DFT results

With r2SCAN, we obtain for orthorhombic Ti₃N₂ (Cmcm) a bulk modulus of 229 GPa.
Calculations on monoclinic Zr₄N₅ (C2/m) with r2SCAN yield a bulk modulus of 164 GPa.
Calculations on CaRh3Te6 (P-31m) with r2SCAN yield a bulk modulus of 42 GPa.
Calculations on SmCu2Si2 (I4/mmm) with r2SCAN yield a bulk modulus of 123 GPa.
Calculations on IrPd2Al2Sb (P4/nmm) with PBEsol yield a bulk modulus of 110 GPa.
With r2SCAN, we obtain for LiAl2SiB3O10 (P-1) a bulk modulus of 183 GPa.
Calculations on orthorhombic GaO (gallium monoxide) (Pnnm) with r2SCAN yield a bulk modulus of 26 GPa.
Calculations on ZrTiSn4 (F222) with r2SCAN+rVV10 yield a bulk modulus of 97 GPa.
Calculations on TiMo2In2C2 (P63/mmc) with r2SCAN yield a bulk modulus of 168 GPa.
Calculations on cubic AlNiSi (F4̄3m) with r2SCAN yield a bulk modulus of 154 GPa.
Calculations on tetragonal ReTi₄N₅ (I4/m) with r2SCAN yield a bulk modulus of 309 GPa.
Calculations on Hg2Ir2O7 (Fd-3m) with r2SCAN yield a bulk modulus of 192 GPa.
Calculations on orthorhombic ThCe₂O₆ (Immm) with r2SCAN yield a bulk modulus of 193 GPa.
With r2SCAN+U+rVV10, we obtain for monoclinic CuGeO₃ (copper germanate) (C2/m) a bulk modulus of 80 GPa. In experiments on CuGeO3 (Pmma), the bulk modulus is 40 GPa (energy-dispersive synchrotron X-ray diffraction).
With r2SCAN+rVV10, we obtain for hexagonal Zr₂S (P6₃/mmc) a bulk modulus of 128 GPa.
With r2SCAN+rVV10, we obtain for CsAg2I3 (P21) a bulk modulus of 18 GPa.